Computed values

## orthorhombic V-Ga compound VGa [Cmcm], -1.5% biaxial strain in the (001) plane
DFT (r2SCAN) results
volume: 14 Å³ per atom

## tetragonal Lu-Co compound LuCo2 [I41/amd]
DFT (PBEsol) results
remark: doubtful
volume: 14 Å³ per atom
observed: LuCo2 (Fd-3m): volume = 15.06 Å³/atom (diffraction)

## trigonal Zn3SSe2 [P3m1]
r²SCAN-L results
volume: 22 Å³ per atom

## hexagonal gadolinium copper oxide GdCuO2 [P63/mmc]
MACE-MPA-0 (machine-learned potential) results
volume: 16 Å³ per atom

## rhombohedral barium yttrium oxide Ba3Y4O9 [R-3]
DFT-LDA results
volume: 16 Å³ per atom

## rhombohedral BaSbO3 [R-3], -0.75% biaxial strain in the (11-20) plane
DFT (r2SCAN) results
volume: 15 Å³ per atom

## trigonal barium osmium oxide BaOs2O6 [P-31m]
HSE12 results
volume: 15 Å³ per atom

## hexagonal sodium beryllium nitride NaBeN [P63/mmc]
MACE-MPA-0 (machine-learned potential) results
volume: 11 Å³ per atom